Crystal  Space group  System  Method  Remark  Result  observed
HfTi3O8  Pmmm  -  LAK  -  hole mass (harmonic mean over directions) 2.175 m_e  -
Cd2WMoO8  P2  -  PBE  -  elastic Debye temperature 263.9 K  -
Bi2FeAlO6  Pmm2  -  r²SCAN+rVV10  not the ground state  net magnetic moment 0.50 μB/atom  -
MoRh  R-3m  +1% biaxial strain in the (0001) plane  PBEsol  -  lattice constant a 2.748 Å; lattice constant c 13.36 Å; density 11.34 g/cm³; mean distance to the nearest neighbour 2.734 Å; shortest distance from Rh to its first shell of neighbours 2.734 Å; longest distance from Rh to its first shell of neighbours 2.748 Å  -
GeSi3O8  P321  +1% biaxial strain in the (0001) plane  PBEsol  doubtful  longest distance from O to its first shell of neighbours 1.756 Å  -
CdHgZn2S4  Cm  -  PBE  -  calculated band gap 0.89 eV  -
ScB7N8  Pmm2  -  PBE+D3(BJ)  -  calculated band gap 0.00 eV  -
CrFeO3  R3c  +2% biaxial strain in the (0001) plane, other dimensions held  PBE  -  largest spin moment on one atom 3.692 μB; mean in-plane stress, positive in tension 8.796 GPa  -
Ga3PAs2  P3m1  P3m1 order with 33% unlike pairs  HSE06@PBE  -  calculated smallest direct gap 1.242 eV  -
LaMnCu5  Pnma  -  PBE  -  formation energy -0.06 eV/atom  -
Co3NiSi4  R3  -3% biaxial strain in the (0001) plane  PBEsol  -  density of states within about 0.2 eV of the Fermi level 0.401 states/eV per atom; mean in-plane stress, positive in tension -14.38 GPa  -
Co2Ni9ZnO16  P-4m2  -  PBE+U  -  volume 10.2 Å³/atom  -
Pb2SSe  R-3m  -  WC  -  calculated smallest direct gap 0.340 eV  PbS0.5Se0.5 (alloy, Fm-3m): band gap = 0.33 eV (300 K)
VZr3S2Se6  Pm  on the lattice of HfZr3S2Se6  PBE+D3(BJ)  -  density of states within about 0.4 eV of the Fermi level 0.349 states/eV per atom; spin polarisation near the Fermi level 66.82 %; largest spin moment on one atom 1.308 μB  -
K2S3  Pnma  -  PBE  -  mean electron effective mass 0.71 m_e  -
NbVO5  Cm  +0.8% biaxial strain in the (001) plane  PBEsol  without LO-TO splitting  highest zone-center phonon frequency 951 cm-1  -
AlSb  Cmcm  +1.5% uniaxial strain along [010]  PBEsol  without LO-TO splitting  highest zone-center phonon frequency 258 cm-1  unstrained AlSb (F-43m): highest zone-centre phonon = 319 cm⁻¹ (infrared reststrahlen reflectivity)
NbVNi6  C2/m  +2% uniaxial strain along [001], other dimensions held  vdW-DF-C09  -  density of states within about 0.2 eV of the Fermi level 0.547 states/eV per atom; energy relative to the unstrained cell 4.537 meV/atom; uniaxial stress, positive in tension 6.086 GPa  -
PbHgS2  P3m1  -  LDA  -  mean electron effective mass 0.18 m_e  -
Pb2CO2  I-4m2  -  PBE+D3(BJ)  without LO-TO splitting  highest zone-center phonon frequency 535 cm-1  -
WC-type NbN  P-6m2  -  r²SCAN+rVV10  doubtful: it includes the strain energy of another functional's geometry  energy relative to the rocksalt structure -228.7 meV/atom  -
NbWTe4  -  atomically thin sheet, +2% biaxial strain in its plane  PBE  -  mean distance to the nearest neighbour 2.765 Å; height between the outermost atoms 3.753 Å; shortest distance from Nb to its first shell of neighbours 2.805 Å; longest distance from Nb to its first shell of neighbours 2.846 Å  -
Sc4In2GaAlN8  Cm  +4.5% uniaxial strain along [010]  MACE-MPA-0+D3(BJ) (machine-learned potential)  -  energy relative to the unstrained cell 20.88 meV/atom; uniaxial stress, positive in tension 12.98 GPa  -
PbZrO3  Pm-3m  on the lattice of PbTiO3  HSE06  -  calculated smallest direct gap 3.430 eV  -